Simulation summary

compound & space group & case & theory & remark & volume [Å³ per atom] & measured \\
\hline
AlB2N3 & Cmc21 & at 8 GPa & r2SCAN & - & 7.0 & - \\
MgCu$_2$Ga & P4/mmm & - & SevenNet-l3i5 (machine-learned potential) & doubtful: it relaxed to a cell whose proportions differ from the given one's by over 8% & 14.2 & - \\
ZnCuAl & Ama2 & - & HSE06 & - & 13.9 & - \\
ZrCoZn & Cmcm & -0.8% [001] uniaxial strain & HISS & - & 15.0 & - \\
Ca$_2$NI & P6$_3$/mmc & at 0.5 GPa & PBEsol & - & 21.8 & - \\
Ir3Ru & Pm-3m & - & N12 & - & 13.9 & - \\
Ba$_4$Ge$_3$O$_{10}$ & I4/mmm & -1.5% [110] uniaxial strain & optPBE-vdW & - & 13.5 & - \\
Rb$_2$TaCl$_3$F & Immm & - & HSE06 & - & 25.3 & - \\
SiSn & Imm2 & at 4 GPa & PET-OMat-S (machine-learned potential) & - & 27.4 & - \\
MnP-type tungsten phosphide & - & (010) biaxial strain, ε = +1% & PBEsol & - & 14.4 & unstrained WP (Pnma): volume = 14.39 Å³/atom (diffraction) \\
Sc$_2$Pt$_2$Zn & C2/m & - & HISS & - & 18.1 & - \\
MoCu2Al & P63/mmc & - & PBEsol & - & 13.5 & - \\
La$_4$Ga$_2$Al & R$\bar{3}$m & - & HSE06 & - & 29.8 & - \\
BaSr & P6$_3$/mmc & - & PET-MAD-S 1.6 (machine-learned potential) & - & 59.8 & - \\
Hf$_2$TiSe$_3$Te$_3$ & P3m1 & at 1 GPa & rVV10 & - & 26.7 & - \\
Al$_4$Pt$_2$GaGe & P$\bar{6}$m2 & - & PBEsol & - & 16.4 & - \\
nickel carbide & R$\bar{3}$c & (0001) biaxial strain, ε = +1.2% & MACE-MPA-0 (machine-learned potential) & - & 9.9 & - \\
MoRu$_3$Si$_2$ & P4/mmm & - & r2SCAN & - & 13.1 & - \\
CaMgAu2Al & F222 & - & WC & - & 21.1 & - \\
SrCu2Sn2 & C2/m & - & PET-MAD-S 1.6 (machine-learned potential) & - & 22.4 & - \\
NbNi4Ga & C2/m & +1% biaxial strain in the (010) plane & SevenNet-0 (machine-learned potential) & - & 12.5 & - \\
Ca4TeSI2 & P2/m & - & HSE06 & - & 30.3 & - \\
BaLuB$_2$O$_6$ & R$\bar{3}$ & - & OFR2 & - & 13.7 & - \\
aluminum & - & - & PBEsol & - & 16.2 & volume = 16.60 Å³/atom (diffraction) \\
BaSr$_2$ZnSi$_2$O$_8$ & P$\bar{3}$m1 & (11$\bar{2}$0) biaxial strain, ε = -1.5% & PET-OMat-S+D3(BJ) (machine-learned potential) & - & 13.1 & - \\
CsRbAs$_2$H$_2$ & Cm & - & HSE06 & - & 28.9 & - \\
LaNiGe$_3$ & I4mm & - & r2SCAN+rVV10 & - & 18.6 & - \\
PdAuIn$_2$ & P$\bar{3}$m1 & - & PBEsol & - & 20.8 & - \\
MgZnSn$_2$O$_6$ & R3 & - & MACE-MPA-0 (machine-learned potential) & - & 11.8 & - \\
scandium niobate & Cmc2$_1$ & - & AM05 & - & 12.7 & - \\
Ca$_2$AlNbO$_6$ & Fm$\bar{3}$m & - & r2SCAN & - & 11.3 & - \\
MgCdZnSe$_3$ & P6$_3$mc & - & r2SCAN+rVV10 & - & 25.6 & - \\